{"formula": "In2GaAlO6", "sg": "R3, No. 146", "xc": "MACE-MPA-0 (machine-learned potential)", "formation enthalpy [eV/atom]": -2.11}
{"formula": "KLiTa2O6", "sg": "Cmmm, No. 65", "xc": "DFT-PBE", "atomic volume [Å^3/atom]": 12.7}
{"formula": "Mg2SnO4", "sg": "Pbam, No. 55", "xc": "DFT (LDA)", "remark": "doubtful: it includes the strain energy of another functional's geometry", "ΔE relative to Imma [meV/atom]": 24.56}
{"formula": "hexagonal BN", "xc": "GW (G0W0@PBE)", "calculated direct band gap [eV]": 4.903, "experimental value": "BN (hexagonal (layered), P63/mmc): smallest direct gap 6.42 eV (film, 300 K, photocurrent excitation spectroscopy)"}